First-principles data

| formula | space group | case | measured | functional | result |
|---|---|---|---|---|---|
| rhombohedral ordered Hg0.4Zn0.6S0.8Se0.2 | R3m | - | - | PBEsol | lattice constant a 3.940 Å; lattice constant c 49.55 Å; density 6.017 g/cm³; mean distance to the nearest neighbour 2.394 Å |
| monoclinic ordered W0.875Mo0.125 | C2/m | - | - | PBE | lattice constant a 5.506 Å; lattice constant b 8.990 Å; lattice constant c 5.510 Å; density 17.86 g/cm³; mean distance to the nearest neighbour 2.752 Å; β of the conventional cell 109.5 ° |
| rhombohedral ordered Ga0.5In0.5As0.5Sb0.5 | R3m | +3% [0001] uniaxial strain | - | LDA | lattice constant a 4.252 Å; lattice constant c 21.56 Å; density 5.625 g/cm³; mean distance to the nearest neighbour 2.546 Å; shortest distance from In to its first shell of neighbours 2.628 Å; longest distance from In to its first shell of neighbours 2.848 Å |
| orthorhombic Zn6CN2Te | Pmn21 | - | - | PBE | lattice constant a 9.973 Å; lattice constant b 6.111 Å; lattice constant c 6.471 Å; density 4.715 g/cm³; mean distance to the nearest neighbour 1.979 Å; shortest distance from Zn to its first shell of neighbours 1.905 Å |
| orthorhombic Cu3Ag3Sn2 | Pmm2 | +2% (001) biaxial strain | - | PBEsol | lattice constant a 4.564 Å; lattice constant b 5.925 Å; lattice constant c 4.847 Å; density 9.523 g/cm³; mean distance to the nearest neighbour 2.757 Å; shortest distance from Ag to its first shell of neighbours 2.778 Å |
| trigonal WMoCSi | P3m1 | +2% (0001) biaxial strain | - | PBEsol | lattice constant a 3.021 Å; lattice constant c 6.422 Å; density 10.47 g/cm³; mean distance to the nearest neighbour 2.292 Å; shortest distance from Mo to its first shell of neighbours 2.231 Å; longest distance from Mo to its first shell of neighbours 2.231 Å |
| trigonal CaMg2Bi2 | P-3m1 | +0.5% (0001) biaxial strain | unstrained CaMg2Bi2 (Al2CaSi2 type, P-3m1): density = 5.8 g/cm³ (direct density measurement); unstrained CaMg2Bi2 (CaAl2Si2 type, trigonal, P-3m1): a = 4.733, c = 7.678 Å (300 K, neutron powder diffraction) | PBEsol | lattice constant a 4.757 Å; lattice constant c 7.572 Å; density 5.669 g/cm³; mean distance to the nearest neighbour 2.997 Å; shortest distance from Mg to its first shell of neighbours 2.926 Å; longest distance from Mg to its first shell of neighbours 2.971 Å |
| Rb5PI2 | P4/mmm | at 2 GPa | - | PBE+D3(BJ) | lattice constant a 5.590 Å; lattice constant c 11.63 Å; density 3.253 g/cm³; mean distance to the nearest neighbour 3.397 Å; shortest distance from P to its first shell of neighbours 3.541 Å; longest distance from P to its first shell of neighbours 3.541 Å |
| orthorhombic WTiMo2Te8 | Pmm2 | +0.75% [100] uniaxial strain | - | rev-vdW-DF2 | lattice constant a 3.596 Å; lattice constant b 13.77 Å; lattice constant c 6.207 Å; density 7.803 g/cm³; mean distance to the nearest neighbour 2.741 Å; shortest distance from Ti to its first shell of neighbours 2.748 Å |
| hexagonal VReS4 | P-6m2 | +3% (0001) biaxial strain | - | PBE+D3(BJ) | lattice constant a 3.227 Å; lattice constant c 11.35 Å; density 5.928 g/cm³; mean distance to the nearest neighbour 2.374 Å; shortest distance from Re to its first shell of neighbours 2.392 Å; longest distance from Re to its first shell of neighbours 2.392 Å |
| trigonal ordered Hf0.5Zr0.5S2 | P-3m1 | - | - | PBE+D3(BJ) | lattice constant a 3.616 Å; lattice constant c 11.47 Å; density 5.087 g/cm³; mean distance to the nearest neighbour 2.546 Å; shortest distance from Zr to its first shell of neighbours 2.553 Å; longest distance from Zr to its first shell of neighbours 2.553 Å |
| trigonal Al3P2As | P3m1 | - | - | LDA | lattice constant a 3.888 Å; lattice constant c 9.522 Å; density 2.902 g/cm³; mean distance to the nearest neighbour 2.365 Å |
| demicheleite-(Cl) (BiSCl) | Pnma | at 6 GPa | BiSCl (Pnma): a = 7.7, b = 4, c = 9.87 Å (diffraction, on the paper's own axes); BiSCl (Pnma) at ambient pressure: density = 6.04 g/cm³ (298 K, X-ray) | r2SCAN+D3(BJ) | lattice constant a 7.455 Å; lattice constant b 3.906 Å; lattice constant c 9.237 Å; density 6.828 g/cm³; mean distance to the nearest neighbour 2.722 Å; shortest distance from S to its first shell of neighbours 2.618 Å |
| tetragonal TiHfCN | P4/mmm | +1% (001) biaxial strain | - | PBE | lattice constant a 3.214 Å; lattice constant c 4.393 Å; density 9.235 g/cm³; mean distance to the nearest neighbour 2.196 Å; shortest distance from Hf to its first shell of neighbours 2.196 Å; longest distance from Hf to its first shell of neighbours 2.273 Å |
| rhombohedral NbMo | R-3m | - | - | PBEsol | lattice constant a 3.073 Å; lattice constant c 12.30 Å; density 9.350 g/cm³; mean distance to the nearest neighbour 2.711 Å; shortest distance from Mo to another atom 2.711 Å |
| cubic ordered Si0.5Sn0.375Ge0.125 | P-43m | - | - | r2SCAN | lattice constant a 5.899 Å; density 4.378 g/cm³; mean distance to the nearest neighbour 2.505 Å |
| tetragonal CoAgCu3 | I4mm | - | - | PBEsol | lattice constant a 2.608 Å; lattice constant c 18.05 Å; density 9.665 g/cm³; mean distance to the nearest neighbour 2.513 Å; shortest distance from Ag to its first shell of neighbours 2.608 Å; longest distance from Ag to its first shell of neighbours 2.725 Å |
| orthorhombic TiMnGa2 | Cmmm | +1.5% (001) biaxial strain | - | PBEsol | lattice constant a 5.440 Å; lattice constant b 10.98 Å; lattice constant c 3.821 Å; density 7.052 g/cm³; mean distance to the nearest neighbour 2.658 Å; shortest distance from Ga to its first shell of neighbours 2.645 Å |
| tetragonal Pr2CuS4 | I4/mmm | - | - | PBEsol | lattice constant a 4.347 Å; lattice constant c 14.92 Å; density 5.579 g/cm³; mean distance to the nearest neighbour 2.489 Å |
| WSiC2 | P3m1 | - | - | PBEsol | lattice constant a 3.098 Å; lattice constant c 22.03 Å; density 8.559 g/cm³; mean distance to the nearest neighbour 1.940 Å; shortest distance from C to its first shell of neighbours 1.888 Å; longest distance from C to its first shell of neighbours 2.093 Å |
| orthorhombic Co3NiSi8 | Cmmm | -1% (010) biaxial strain | - | PBE | lattice constant a 7.508 Å; lattice constant b 10.88 Å; lattice constant c 3.758 Å; density 4.977 g/cm³; mean distance to the nearest neighbour 2.308 Å; shortest distance from Si to its first shell of neighbours 2.300 Å |
| Cd2SSe | I212121 | -1% biaxial strain in the (001) plane | - | r2SCAN | lattice constant a 5.950 Å; lattice constant b 5.951 Å; lattice constant c 24.37 Å; density 5.170 g/cm³; mean distance to the nearest neighbour 2.572 Å; shortest distance from S to its first shell of neighbours 2.547 Å |
| rhombohedral TiSiO4 | R-3m | at 8 GPa | - | PBE | lattice constant a 5.315 Å; lattice constant c 28.37 Å; density 2.009 g/cm³; mean distance to the nearest neighbour 1.666 Å; shortest distance from Ti to its first shell of neighbours 1.750 Å; longest distance from Ti to its first shell of neighbours 1.794 Å |
| monoclinic SnSi2 | Cm | - | - | PBE | lattice constant a 13.77 Å; lattice constant b 4.105 Å; lattice constant c 11.75 Å; density 3.877 g/cm³; mean distance to the nearest neighbour 2.449 Å; β of the conventional cell 115.6 ° |